According to vdW-DF, tetragonal Ba8Sb4OH2 in I4/mmm, No. 139 has an energy of formation of -1.41 eV per atom. At the PET-OMAD-S (machine-learned potential) level, rhombohedral magnesium tin nitride in R3m, No. 160 shows a volume of 14.1 Å³ per atom. According to DFT-LDA, a free-standing 2D crystal of molybdenum disulphide (+2.4% in-plane biaxial strain) has a computed smallest direct gap of 1.434 eV. According to vdW-DF-cx, orthorhombic PbAu2P2 in Cmcm, No. 63 has a volume of 21.1 Å³ per atom. In the lab, it shows a volume of 20.64 Å³/atom (diffraction). According to DFT (PBE), hcp Al in P63/mmc (-1% biaxial strain in the (0001) plane) (remark: without LO-TO splitting) has a top optical phonon of 296 cm⁻¹. At the DFT (PBE) level, rhombohedral BiNa2PO6 in R-3, No. 148 shows a volume of 11.2 Å³ per atom. According to PBE+U, orthorhombic SnMnO4 in Cmmm, No. 65 has a largest spin moment on one atom of 3.198 μB. At the r²SCAN+rVV10 level, Hf3GeO8 in Pmmm shows a hole mass (harmonic mean over directions) of 1.982 m_e. At the GFN1-xTB (tight binding) level, a free-standing 2D crystal of W2Se3S (-2% in-plane biaxial strain) shows a computed band gap of 2.07 eV. At the PBE+D3(BJ) level, rhombohedral BiLiBr4 in R-3m, No. 166 shows an energy of formation of -0.93 eV per atom. At the r2SCAN meta-GGA level, SiO2 in Ima2 (+1.5% biaxial strain in the (001) plane) (remark: doubtful) shows a hole mass (harmonic mean over directions) of 4.211 m_e. According to PBE+D3(BJ), trigonal AlBN2 in P-3m1, No. 164 (under 0.5 GPa pressure) has a mean electron mass of 0.81 electron masses. According to DFT (PBEsol), KYTi2O6 in Amm2 (on the lattice of KYHf2O6) has a hole mass (harmonic mean over directions) of 1.587 m_e. According to rev-vdW-DF2, monoclinic ZnSnO2 in C2/m, No. 12 has a mean distance from the Zn site to its 2 nearest neighbours of 2.024 Å. At the DFT-LDA level, cubic AgRbF3 in Pm-3m, No. 221 (Cmmm symmetry prior to relaxation) shows a bulk modulus of 82 GPa. According to PET-MAD-S 1.6 (machine-learned potential), KScF4 in I-4m2 has a lowest optical phonon at the zone centre (negative if imaginary) of -159.6 cm⁻¹. At the rev-vdW-DF2 level, trigonal CrSSe in P3m1, No. 156 (ε_biax = -3% in the (0001) plane) shows a lattice constant a of 3.280 Å, a lattice constant c of 5.759 Å, a density of 5.045 g/cm³, a mean distance to the nearest neighbour of 2.359 Å, a shortest distance from Se to its first shell of neighbours of 2.492 Å and a longest distance from Se to its first shell of neighbours of 2.492 Å. According to r2SCAN meta-GGA, trigonal Hg3S2Se in P3m1, No. 156 has a volume of 27.2 Å³ per atom. At the DFT (PBE) level, a free-standing 2D crystal of VWS4 (at the lattice parameters of WMoS4) shows a work function of 5.84 eV. At the PET-OMat-S (machine-learned potential) level, cubic OsVTa2 in Fm-3m, No. 225 shows a bulk modulus of 241 GPa. At the DFT (PBEsol) level, orthorhombic Al3GaAs4 in Amm2, No. 38 (ε_biax = +2.4% in the (100) plane) shows a computed smallest direct gap of 0.752 eV. Measurements on unstrained Ga0.25Al0.75As (alloy, F-43m) find a smallest direct gap of 2.42 eV (300 K, Schottky barrier photoresponse). According to HSE06@PBE, orthorhombic NbTaN2 in Imm2, No. 44 (under biaxial strain of +3% in the (001) plane, other dimensions fixed) has a computed band gap of 1.01 eV. At the r2SCAN meta-GGA level, rock-salt quicklime (under 8 GPa pressure) shows a lattice constant a of 4.714 Å, a density of 3.556 g/cm³, a mean distance to the nearest neighbour of 2.357 Å, a shortest distance from Ca to its first shell of neighbours of 2.357 Å, a longest distance from Ca to its first shell of neighbours of 2.357 Å and a change in volume of -5.822 %. In experiments on CaO (lime, cubic, Fm-3m) at ambient pressure, the density is 3.32 g/cm³. In experiments on CaO (sodium chloride structure, Fm-3m) at ambient pressure, a = 4.8 Å (298 K). At the WC level, YIn2N3 in Immm shows a computed band gap of 0.45 eV. According to DFT (PBE), orthorhombic VTi2HfSi4 in Pmmm, No. 47 has an energy of formation of -0.42 eV per atom. At the MACE-MPA-0 (machine-learned potential) level, orthorhombic NbTi2Zr2N5 in Immm, No. 71 (ε_biax = +3% in the (100) plane) shows an energy relative to the unstrained cell of 24.76 meV/atom and a mean in-plane stress, positive in tension of 11.64 GPa. At the DFT (PBE) level, monoclinic CuSbBr4 in P2/m, No. 10 (under 1 GPa pressure) shows a volume of 29.0 Å³ per atom. At the DFT (PBE) level, trigonal Zn3CdTe4 in P3m1, No. 156 shows an energy of formation of -0.44 eV per atom. According to DFT (PBEsol), orthorhombic SRO in Pnma, No. 62 (uniaxial strain ε = -3% along [001]) has a density of states within about 0.4 eV of the Fermi level of 0.831 states/eV per atom, an energy relative to the unstrained cell of 5.254 meV/atom and a uniaxial stress, positive in tension of -4.557 GPa. According to PET-OMat-S (machine-learned potential), FeAu3 in Pm-3m (remark: not the ground state; without LO-TO splitting) has a top optical phonon of 147 cm⁻¹. At the WC level, cubic potassium trifluorostannate(II) in Pm-3m, No. 221 shows a hole mass (harmonic mean over directions) of 0.213 m_e. At the DFT (PBEsol) level, CoCu3Al3 in R3m (-1.2% biaxial strain in the (0001) plane) shows a lattice constant a of 2.661 Å, a lattice constant c of 42.46 Å, a density of 6.324 g/cm³, a mean distance to the nearest neighbour of 2.506 Å, a shortest distance from Cu to its first shell of neighbours of 2.540 Å and a longest distance from Cu to its first shell of neighbours of 2.661 Å.